Computed values

Within LDA, Y2Sc4AlN7 (R3m) (remark: doubtful: it includes the strain energy of another functional's geometry) is found to have a formation energy of -2.06 eV per atom.
γ-Si3N4 (Fd-3m) was studied in PBE+D3(BJ) (remark: doubtful: it includes the strain energy of another functional's geometry), where its formation energy equals -1.19 eV per atom. In the lab, Si3N4 (Fd-3m) shows a formation enthalpy of -776 kJ/mol (powder, oxide melt drop solution calorimetry).
Within SevenNet-0 (machine-learned potential), K2SeBr6 (Fm-3m) is found to have a formation energy of -1.02 eV per atom.
Within PET-OMat-S (machine-learned potential), WGe (P213) is found to have a formation energy of 0.12 eV per atom.
PtAl2 (I4/mcm) was studied in PET-OMat-S (machine-learned potential), where its formation energy equals -0.71 eV per atom. In the lab, PtAl2 (Fm-3m) shows a formation enthalpy of -252 kJ/mol, or -0.8706 eV/atom (quoted from the de Boer and Pretorius compilations).
PbTiO2Se (P4/mmm) was studied in MACE-MPA-0+D3(BJ) (machine-learned potential), where its formation energy equals -1.73 eV per atom.
In4GaAlSb6 (Pm) was studied in r2SCAN, where its formation energy equals -0.23 eV per atom.
Within PBE, wurtzite MgSe (P63mc) is found to have a formation energy of -1.26 eV per atom. Experimentally, MgSe (NaCl type (B1), Fm-3m) has a formation enthalpy of -272 kJ/mol (298 K).
Within LDA, Hf4TiGeSi2O16 (P-4m2) is found to have a formation energy of -3.47 eV per atom.
LiMnF3 (R-3) was studied in PBE (remark: not the ground state), where its formation energy equals -2.57 eV per atom.
Within PBEsol, CsCl-type FeCo is found to have a formation energy of -0.03 eV per atom.
Within LDA, PbTiO3 (Amm2) (remark: doubtful: it includes the strain energy of another functional's geometry) is found to have a formation energy of -2.58 eV per atom. Experimentally, PbTiO3 (macedonite, P4mm) has a formation enthalpy of -1198.7 kJ/mol, or -2.4847 eV/atom (298.15 K).
Sr2SbNbO6 (P4/mmm) was studied in PBE, where its formation energy equals -2.33 eV per atom.
Y3Sc2AlN6 (P3m1) (P3m1 order with 7% unlike pairs) was studied in PET-MAD-S 1.6 (machine-learned potential), where its formation energy equals -1.85 eV per atom.
Within PET-OMAD-S+D3(BJ) (machine-learned potential), Mg2ZnCl6 (C2/m) is found to have a formation energy of -1.74 eV per atom.
Within r2SCAN, SrBaTi2O6 (Amm2) is found to have a formation energy of -3.43 eV per atom.
InLaNb2O7 (I-4m2) was studied in LDA (remark: doubtful: it includes the strain energy of another functional's geometry), where its formation energy equals -2.97 eV per atom.
Within PBE, ordered WS1.5Se0.5 (P3m1) (remark: doubtful: it includes the strain energy of another functional's geometry) is found to have a formation energy of -0.77 eV per atom.
Within vdW-DF2, PtPd3SiGe3 (Pm) is found to have a formation energy of -0.25 eV per atom.
Lu2GaAlO6 (Cm) was studied in PBEsol, where its formation energy equals -3.04 eV per atom.
WP (P63/mmc) was studied in r2SCAN, where its formation energy equals 0.26 eV per atom.
ZrPt3Si2Ge2 (Pm) was studied in TPSS (remark: doubtful: it includes the strain energy of another functional's geometry), where its formation energy equals -0.49 eV per atom.
Within PET-MAD-S 1.6 (machine-learned potential), Ga4N3As (P3m1) is found to have a formation energy of -0.36 eV per atom.
Within PBEsol, CrMoN2 (P-3m1) is found to have a formation energy of -0.66 eV per atom.
Within optB88-vdW, PtZnGe2 (P-3m1) is found to have a formation energy of -0.18 eV per atom.
InGaAl2N4 (P-4m2) was studied in AM05, where its formation energy equals -0.87 eV per atom.
Pb3Zn2SeTe4 (C2/m) was studied in PET-MAD-S 1.6 (machine-learned potential), where its formation energy equals -0.45 eV per atom.
WSSe (P-3m1) was studied in MACE-MPA-0+D3(BJ) (machine-learned potential), where its formation energy equals -0.76 eV per atom.
K2AuF4 (C2/m) was studied in PBE, where its formation energy equals -1.91 eV per atom.
Within SCAN, TaTiRu3Co3 (P4mm) (remark: doubtful: it includes the strain energy of another functional's geometry) is found to have a formation energy of -0.14 eV per atom.
Within revTPSS, ordered NbS1.5Se0.5 (P3m1) (remark: doubtful: it includes the strain energy of another functional's geometry) is found to have a formation energy of -1.03 eV per atom.
PtAg (P63/mmc) was studied in MACE-MPA-0 (machine-learned potential), where its formation energy equals -0.04 eV per atom.